PET-OMat-S (machine-learned potential) run on Ag1 Ba1 Si6 (P4/mmm, No. 123) finished: volume = 19.9 Å³ per atom
DFT-PBEsol run on YNi2Si2 (I4/mmm) finished: volume = 14.6 Å³ per atom; vs experiment: volume = 14.97 Å³/atom (diffraction)